DFT results

| Formula | Symmetry | Theory | Remark | Volume [Å³/atom] | experimental value |
|---|---|---|---|---|---|
| Ti4TaFe5 | P4/mmm | r2SCAN meta-GGA | doubtful | 13.1 | - |
| orthorhombic Zr$_{2}$CoPd$_{3}$Ge$_{3}$ | Amm2 | r2SCAN meta-GGA | - | 16.0 | - |
| monoclinic Pd$_{3}$Te$_{2}$Se$_{2}$ | Cm | rVV10 | - | 22.6 | - |
| orthorhombic Al$_{2}$Ga$_{2}$PSb$_{3}$ | Amm2 | r2SCAN meta-GGA | - | 26.9 | - |
| cubic TiNbMoCo | F$\bar{4}$3m | DFT (PBEsol) | - | 14.5 | - |
| tetragonal LaFeCoB$_{2}$ | I$\bar{4}$m2 | r2SCAN+rVV10 | - | 13.3 | - |
| rhombohedral Sc$_{4}$Au$_{2}$CuGa | R$\bar{3}$m | DFT (PBEsol) | - | 18.3 | - |
| tetragonal Pt$_{2}$SeS | P4/mmm | LAK | - | 17.8 | - |
| orthorhombic Cs$_{2}$Rb$_{2}$Na$_{8}$As$_{3}$P | Fmm2 | r2SCAN meta-GGA | - | 32.3 | - |
| CsHO | Cmc21 | DFT (PBEsol) | - | 17.5 | - |
| Zn2PbGeAs4 | C2 | PBEsol+D3 | - | 24.0 | - |
| monoclinic Sc$_{4}$CrCuC$_{4}$ | Cm | DFT (PBEsol) | - | 13.2 | - |
| monoclinic AgAlSiTe$_{2}$Se$_{2}$ | C2 | DFT (PBEsol) | - | 26.8 | - |
| SrScAgTe3 | P21/m | HSE06 hybrid DFT | - | 29.8 | - |
| trigonal SrNa$_{2}$S$_{2}$ | P$\bar{3}$m1 | BEEF-vdW | - | 25.3 | - |
| monoclinic Ti$_{3}$Ni$_{2}$AgAl$_{15}$ | Cm | EAM (force field) | doubtful: it relaxed to a cell whose proportions differ from the given one's by over 8% | 16.4 | - |
| triclinic SnPbSi$_{8}$Ge$_{8}$C$_{2}$ | P1 | PBE0 | - | 20.1 | - |
| monoclinic ZrS$_{3}$ | P2$_{1}$/m | r2SCAN+D3(BJ)-ATM | - | 21.0 | - |
| monoclinic Cd$_{5}$PbS$_{6}$ | C2/m | HSE06 hybrid DFT | - | 21.3 | - |
| scheelite-type CaMoO4 | I41/a | DFT (PBEsol) | - | 12.8 | volume 12.99 Å³/atom (298 K, diffraction) |
| orthorhombic IrNi$_{5}$ | Amm2 | DFT (PBEsol) | - | 11.2 | - |
| cubic Fe$_{4}$SiGe$_{3}$ | Im$\bar{3}$m | rMS-RPBEl | - | 11.4 | - |
| tetragonal Fe$_{6}$InGe | P4/mmm | DFT (PBEsol) | - | 12.3 | - |
| tetragonal SrGa$_{2}$S$_{4}$ | I422 | MS1 | - | 24.4 | - |